[PET-OMat-S (machine-learned potential)] WC-type TaC (P-6m2): volume = 12 Å³ per atom [measured: TaC (Fm-3m): volume 11.04 Å³/atom (diffraction)]
[DFT-PBEsol] FrKCl2 (R-3m): lowest optical phonon at the zone centre (negative if imaginary) = 60.49 cm⁻¹, mean electronic relative permittivity = 2.552, long-wavelength refractive index (mean over directions) = 1.597, birefringence (extraordinary less ordinary index) = 0.006
[DFT-PBEsol] As₂CaO₈Pt (C2/m): lowest optical phonon at the zone centre (negative if imaginary) = 56.05 cm⁻¹, mean electronic relative permittivity = 4.301, long-wavelength refractive index (mean over directions) = 2.074
[TM] Co₄Ni (I4/m): net magnetic moment = 1.5 μB per atom
[DFT-r2SCAN] Ga3AlPAs3 (Pmm2), +0.5% biaxial strain in the (001) plane: energy relative to the unstrained cell = 0.443 meV/atom, mean in-plane stress, positive in tension = 0.636 GPa
[WC+SOC] Au₂CuY (P4/mmm): density of states within about 0.2 eV of the Fermi level = 0.572 states/eV per atom, mean Fermi velocity = 5.635 10⁵ m/s
[r2SCAN+rVV10] Cu₄InSc (F-43m), +1.6% uniaxial deformation along [001]: density of states within about 0.2 eV of the Fermi level = 0.097 states/eV per atom, energy relative to the unstrained cell = 1.704 meV/atom, uniaxial stress, positive in tension = 2.412 GPa
[DFT (LDA)] ordered In₀.₅Al₀.₅P (Pmmn): density of states within about 0.2 eV of the Fermi level = 0.466 states/eV per atom
[PBEsol+SOC] AgAl₂RuTi₂ (P-6m2): density of states within about 0.2 eV of the Fermi level = 0.605 states/eV per atom
[DFT-PBEsol] Ga₂Se₅ (I4/m): mean electronic relative permittivity = 11.42, long-wavelength refractive index (mean over directions) = 3.379
[DFT-HSE06] FI₇O₂Te₂ (P1): calculated band gap = 1.9 eV
[DFT-r2SCAN] CdN₂Si (I-42d), at 4 GPa: calculated smallest direct gap = 2.867 eV
[TM] GeNi₂SiTi₂ (R3m), constrained to the Ti₂Pt₂GeSi lattice: calculated smallest direct gap = 0.891 eV
[DFT-HSE06] CuSnY (P6₃mc): lowest optical phonon at the zone centre (negative if imaginary) = 100.6 cm⁻¹
[DFT-PBEsol] MgSSeZn (Pmm2), -1% (001) biaxial strain: volume = 22 Å³ per atom
[HSE03] WRu3 (Pm-3m): lowest optical phonon at the zone centre (negative if imaginary) = 100.7 cm⁻¹
[PET-OMAD-S (machine-learned potential)] Ta₂VW (P4/mmm): volume = 16 Å³ per atom
[rVV10] HfSe₃TeZr (P3m1): volume = 27 Å³ per atom
[DFT-PBEsol] Cd₄Co (I4/m), +2.25% (001) biaxial strain, out-of-plane dimension fixed: mean distance to the nearest neighbour = 2.656 Å, shortest distance from Cd to its first shell of neighbours = 2.656 Å, longest distance from Cd to its first shell of neighbours = 2.656 Å
[DFT-PBEsol] C₂Hf₃N₂Ti (Pmm2): density of states within about 0.2 eV of the Fermi level = 0.222 states/eV per atom, shear modulus (Hill average) = 195.1 GPa, Young's modulus (Hill average) = 469.1 GPa, Poisson's ratio (Hill average) = 0.202, longitudinal speed of sound in a polycrystal = 6.707 km/s, transverse speed of sound in a polycrystal = 4.098 km/s
[DFT-PBEsol] O₄STe (Ima2): calculated band gap = 3.0 eV
[SevenNet-l3i5 (machine-learned potential)] Co4FeRu3 (Im-3m): lowest optical phonon at the zone centre (negative if imaginary) = -96.73 cm⁻¹
[DFT-r2SCAN] TaNi2Al (Immm): density = 10.34 g/cm³, mean distance to the nearest neighbour = 2.568 Å, mean distance from Ta to its 8 nearest neighbours = 2.570 Å
[DFT-PBEsol] PRhS (P2₁3), constrained to the RhPSe lattice: calculated smallest direct gap = 1.569 eV
[vdW-DF] Al₂Hg (Fm-3m), constrained to the AuAl₂ lattice (remark: without LO-TO splitting): highest zone-center phonon frequency = 263 cm⁻¹
[PBEsol+D3(BJ)] In₂Mg₂O₅ (R3m), +1.5% uniaxial deformation along [0001]: energy relative to the unstrained cell = 1.457 meV/atom, uniaxial stress, positive in tension = 2.346 GPa
[DFT-r2SCAN] PdSnY (P-62m): lowest optical phonon at the zone centre (negative if imaginary) = 93.65 cm⁻¹
[DFT-PBEsol] Cu₂Fe₂STe₃ (C2) (remark: not the ground state): density = 6.420 g/cm³, mean distance to the nearest neighbour = 2.303 Å, lattice constant a = 11.26 Å, lattice constant b = 6.064 Å, lattice constant c = 5.335 Å, β of the conventional cell = 111.9 °
[DFT (LDA)] triniobium aluminide (P4/mmm): calculated band gap = 0.0 eV [measured: Nb3Al (Pm-3n): band gap 0 eV (a metal, no gap)]
[DD-r2SCANH] B₂NP (Pmc2₁), -3.6% (100) biaxial strain: calculated band gap = 1.3 eV
[DFT-PBEsol] Al₂IrPt (Cmmm): Poisson's ratio (Hill average) = 0.310, longitudinal speed of sound in a polycrystal = 5.189 km/s, transverse speed of sound in a polycrystal = 2.723 km/s, elastic Debye temperature = 377.5 K
[DFT-r2SCAN] AsBa₄Bi₃Cd₂ (Cm): mean distance from Bi to its 2 nearest neighbours = 3.080 Å, mean distance from As to its 2 nearest neighbours = 2.855 Å